DFT results

CoNiBr4 [C2/m], sheet, 2 layers; HSEsol; electron affinity χ 4.7 eV
ordered Zr0.5Ti0.5O2 [P2/c], (001) surface plane, 10.2 Å film; GGA-PBEsol; electron affinity χ 3.8 eV
B3 MgSe, (110) surface plane, 8.4 Å film; PBEsol+D3 (remark: doubtful: it includes the strain energy of another functional's geometry); surface energy per unit area 0.7 J/m^2
InGaAlSb3 [P3m1], neutral aluminum vacancy, 24-atom cell, from the pure elements; PBE+D4; formation energy 1.6 eV
K4BePAs [R3m], (11-20) surface plane, 5.7 Å film; GGA-PBE; ionization potential 2.0 eV
BaNa2S2 [P-3m1], (11-20) surface, 9.1 Å film; HSE06@PBE; calculated direct band gap 3.388 eV
GeSiN2O [Cc]; GGA-PBEsol; cell volume per atom 13 A^3/atom
ZnInAlO4 [R3m]; HSE03; calculated band-gap energy 3.2 eV
α-Al, (111) surface plane, 6.9 Å film; RPBE+D3; E_vac − E_F 3.8 eV [measured: work function 4.3 eV (single crystal, (111) face)]
Ag3SnP7 [P2_1/m], (010) surface plane, 11.0 Å film; r2SCAN+D3(BJ); ionization potential 5.2 eV
TiSnSSe3, sulfur-site chlorine in a sheet, 1 in 6; GGA-PBE; E_vac − E_F 5.8 eV
CdHgZn3S5 [R3m], (11-20) surface, 3.9 Å film; HSE; electron affinity χ 3.4 eV
RuTe2 [Pa-3]; r²SCAN; lattice parameter a 6.442 Å [measured: a = 6.391 Å (diffraction)]
MnFe6 [C2/m]; MEAM (force field); compression modulus 165 GPa
LaTaO4 [I-4m2], (100) surface plane, 8.0 Å film; GGA-PBE; ionization potential 5.8 eV
NaLiAl2Se4 [C222_1], (010) surface plane, 9.6 Å film; HSE06@PBE; electron affinity χ 3.0 eV
AlInTeSe, nanosheet; LAK; calculated band-gap energy 1.9 eV
orthorhombic BaCl2 [Pnma], (001) surface, 4.7 Å film; r²SCAN; electron affinity χ 1.8 eV
MgHg3Ge2Se8 [C2]; GGA-PBE; average electron effective mass 0.08 m_e
GeBiSbTe4 [R3m], tellurium-site selenium (next to 3 Bi), 1 in 16; r²SCAN; calculated maximum gap around the Fermi energy 0.594 eV; calculated occupied-unoccupied gap 0.594 eV [measured: undoped GeBiSbTe4 (trigonal, R-3m): band gap 0.2 eV]
WMo2Ge4Si2 [C2/m], (001) surface plane, 12.5 Å film; SevenNet-l3i5 (machine-learned potential); surface energy per unit area 1.2 J/m^2
B1 LaTe, (110) surface plane, 11.3 Å film; SevenNet-l3i5 (machine-learned potential); surface energy per unit area 0.6 J/m^2
TaNbCN [Imm2], (100) surface plane, 6.0 Å film; GGA-PBE; surface energy per unit area 2.7 J/m^2
TiSi [Cmmm], (010) surface plane, 10.3 Å film; SCAN; density of states N(E) averaged over approximately E_F ± 0.2 eV 0.619 states/eV per atom
WMoIrCo2Cu3 [Pm]; MS2; density of states N(E) averaged over approximately E_F ± 0.4 eV 0.843 states/eV per atom
Ge3SSeTe [P3m1]; DFT-LDA; ΔH_f -0.2 eV per atom
PbBr2, nanosheet; DFT-LDA; lattice parameter a 4.293 Å; avg. NN distance r_NN 2.990 Å; thickness between the outermost atoms 3.345 Å; average nearest-neighbor distance around Br (CN = 3) 2.990 Å
ordered NiGe0.5Si0.5 [Pmm2], (110) surface plane, 11.4 Å film; GGA-PBEsol; E_vac − E_F 4.6 eV
InGaSeS, sheet; HSE (remark: doubtful); electron affinity χ 4.0 eV
Sc3In, (111) film, about 8 Å thick; GGA-PBE; E_vac − E_F 3.2 eV
Mg2HgZnO4 [Amm2], neutral magnesium vacancy, 32-atom cell; r2SCAN+rVV10; net spin magnetic moment per cell 2 Bohr magnetons; maximum atom-resolved spin moment 0.333 Bohr magnetons
BiSb3Se2Te4 [Cm], nanosheet, 1 layer; PBE+D3(BJ); ionization potential 5.0 eV